DFT-r2SCAN predicts that TaAu5 (C2/m) (+3% biaxial strain in the (001) plane) has a DOS within ~0.2 eV of E_F of 0.485 states/eV per atom, an energy relative to the unstrained structure of 15.63 meV per atom and an avg. in-plane stress (+ = tension) of 4.549 GPa. GAM gives TaTiC2 (Pmmn, #59) (remark: doubtful: it includes the strain energy of another functional's geometry) a formation energy of -0.20 eV/atom. DFT-r2SCAN predicts that Ti2GaP (R-3m, #166) (remark: without LO-TO splitting) has a highest Γ-point phonon frequency of 425 cm-1. SevenNet-l3i5 (machine-learned potential) gives Rb2O (P-3m1, #164) a mean atomic volume of 35.9 A^3/atom. In the lab, Rb2O (Fm-3m) shows a volume of 25.52 Å³/atom (diffraction).